Computed values

| Compound | Symmetry | Case | Functional | Remark | Result | lab value |
|---|---|---|---|---|---|---|
| Ta6ZnGa2Al3 | C2 | - | DFT-PBEsol | - | calculated band gap 0.00 eV | - |
| YRh2NiB | P4/mmm | - | DFT-PBEsol | without LO-TO splitting | highest optical phonon frequency at Γ 547 cm^-1 | - |
| wurtzite-stannite copper zinc silicon selenide | - | - | DFT-HSE06 | - | volume per atom 21.5 Å³/atom | - |
| Ga₅As₄Sb | R3m | - | PET-OMAD-S (machine-learned potential) | - | volume per atom 23.8 Å³/atom | - |
| beryllium selenide (BeSe) | P4/nmm | +0.5% uniaxial strain along [100] | GFN1-xTB (tight binding) | - | volume per atom 19.4 Å³/atom | - |
| Cd₂Ba₂P₂O | I4/mmm | - | GAM | - | volume per atom 26.0 Å³/atom | - |
| manganese aluminum (MnAl) | P4/mmm | at 10 GPa | DFT-HSE06 | doubtful; without LO-TO splitting | highest optical phonon frequency at Γ 327 cm^-1 | - |
| YSc6AlN8 | Cmmm | - | DFT-r2SCAN | without LO-TO splitting | highest optical phonon frequency at Γ 656 cm^-1 | - |
| SnSrBa | F-43m | - | MS-PBEl | - | CBM effective mass 0.91 m₀ | - |
| ThNa₂Sb₂ | P-3m1 | - | MS1 | - | volume per atom 31.5 Å³/atom | - |
| CuPS | Pmn2₁ | - | DFT-PBEsol | without LO-TO splitting | highest optical phonon frequency at Γ 482 cm^-1 | - |
| CsLa₂NaTe₄ | P2/m | - | vdW-DF3-opt2 | - | polycrystalline shear wave velocity 1.674 km s⁻¹; θD from the mean sound velocity 163.5 K | - |
| Ru₃Si | Fm-3m | - | DFT-HSE06 | - | net spin moment 0.97 Bohr magnetons per atom | - |
| NaLiZnGeSe4 | Pc | - | DFT-PBEsol | doubtful: the cell and its end members may not have kept one structure | ΔE_mix vs. Pc Li₂ZnGeSe₄ and Pc Na₂ZnGeSe₄ 22.59 meV per atom | - |
| strontium peroxide (SrO₂) | P4₂/mnm | - | DFT-PBEsol | - | formation energy per atom -1.92 eV/atom | SrO2 (I4/mmm): formation enthalpy = -633.6 kJ/mol, or -2.189 eV/atom (298 K, Kubaschewski thermochemical tables) |
| Zn₂TaMg | Fm-3m | - | TPSS | - | formation energy per atom 0.23 eV/atom | - |
| SnCdSiO₅ | C2/c | -1.6% uniaxial strain along [001] | DFT-HSE06 | - | calculated min. direct gap 4.284 eV | - |
| InSiTe₃ | P-31m | +2.4% biaxial strain in the (0001) plane | rVV10 | - | strain energy per atom 9.090 meV per atom; half-trace of the in-plane stress tensor (compression negative) 1.814 GPa | - |
| caesium niobate (CsNbO₃) | R3m | - | vdW-DF2 | - | lowest zone-centre optic mode frequency (negative when imaginary) 141.8 cm^-1 | - |
| Pt₂YCa | P4/mmm | +0.75% uniaxial strain along [001] | MS0 | doubtful | average electron speed at the Fermi level 7.077 10⁵ m/s | - |
| Zr₄CN | Cmmm | +1% biaxial strain in the (010) plane | DFT-r2SCAN | - | volume per atom 16.9 Å³/atom | - |
| Ni₂Pt | Cmcm | - | DFT-HSE06 | - | calculated band gap 0.00 eV | - |
| iron tetraboride (FeB₄) | Immm | - | DFT-HSE06 | without LO-TO splitting | highest optical phonon frequency at Γ 990 cm^-1 | - |
| Zn₅S₂Se₂Te | R3m | -1.5% biaxial strain in the (10-10) plane | DFT-r2SCAN | - | strain energy per atom 3.875 meV per atom; half-trace of the in-plane stress tensor (compression negative) -1.858 GPa | - |